Simulation summary

When Rh$_{3}$GaSe$_{6}$ (space group No. 141) is calculated with r²SCAN, the net magnetization is 0.00 Bohr magnetons per atom.

When Ta2O5 (space group I4/mmm) is calculated with an optimally tuned hybrid (PBE-based), the tuned short-range exact-exchange mixing parameter is 25.0 % and the spread of the WF selected for tuning is 1.13 Å².

When a nitrogen-for-oxygen substitution ($\mathrm{N_{O}}$) in TlInB$_{2}$O$_{6}$ (space group No. 155) is calculated with the study of a defect (r²SCAN, against HSE06's band edges), the defect formation energy (DFE) with E$_{F}$ at the center of the band gap, under defect-favoring growth conditions is 4.78 eV.

In experiments on V2O5(H2O)3 (navajoite), the density is 2.56 g/cm³. When V2O5·3H2O (space group C2) is calculated with r²SCAN+rVV10, the density is 2.28 g/cm3, the E$_{compound}$ − E$_{competing}$ phases is 48 meV/atom and the E$_{coh}$ is 4.56 eV per atom.

Experimentally, SiO2 (phase not stated) has a band gap of 9.1 eV (298 K). We ran DD-r²SCANH on coesite (silica) (space group No. 15) and found that its theoretical band gap is 10.25 eV.

We ran the study of doping limits (r²SCAN, against HSE06's band edges) on InPtZrLi (space group No. 216) and found that its p-type doping limit above the VBM is -0.34 eV and its n-type Fermi-level pinning position below the conduction band edge is 0.38 eV.

When GeP$_{2}$N$_{4}$ (space group No. 33) is calculated with r²SCAN+rVV10, the heat of formation is -0.45 eV per atom.

When CdMgAgTlSe$_{4}$ (space group No. 82) (no spin) is calculated with r²SCAN, the density is 5.60 g/cm3 and the E$_{coh}$ is 2.90 eV per atom.

When a Mg$_{4}$CsSbTe$_{3}$(001) slab (space group No. 4) is calculated with r²SCAN+rVV10, the IE (semilocal DFT) is 6.65 eV and the semi-local DFT electron affinity (EA) is 4.38 eV.

When CaYAlO$_{4}$ (CALYO) (space group No. 62) is calculated with an estimate of Ce³⁺'s light (PBEsol ΔSCF and a learned potential's force constants, scaled to measurement), the estimated photon energy of 5d → 4f emission from trivalent cerium is 2.85 eV.

When SnRbSb (space group No. 186) is calculated with the study of doping limits (r²SCAN+rVV10, against HSE06's band edges), the p-type doping limit above the VBM is -0.62 eV and the n-type Fermi-level pinning position below the conduction band edge is -0.24 eV.

When NaCaSbO4 (space group Pnma) is calculated with HSE, the theoretical direct band gap is 4.05 eV and the theoretical fundamental gap including spin–orbit effects is 4.05 eV.

We ran r²SCAN on PtPdCsGe$_{2}$ (space group No. 119) and found that its V/N is 25.9 Å³ per atom.

We ran r²SCAN on Sn$_{2}$Hf$_{5}$N$_{4}$ (space group No. 194) and found that its heat of formation is -1.39 eV per atom.

When CdPt$_{2}$Ti (space group No. 51) is calculated with r²SCAN, the V/N is 16.4 Å³ per atom.

We ran HSE on VAg$_{3}$Te$_{4}$ (space group No. 215) and found that its theoretical direct band gap is 1.34 eV and its theoretical fundamental gap including spin–orbit effects is 1.09 eV.